First-principles data

[GGA-PBE] Zr₂ScKO₆ in Amm2: mean electron mass = 1.65 electron masses
[PBE0] MgTe in F4̄3m: theoretical band gap = 3.75 eV [experimental value: band gap = 3.5 eV (quoted in the Experimental column of Table 1)]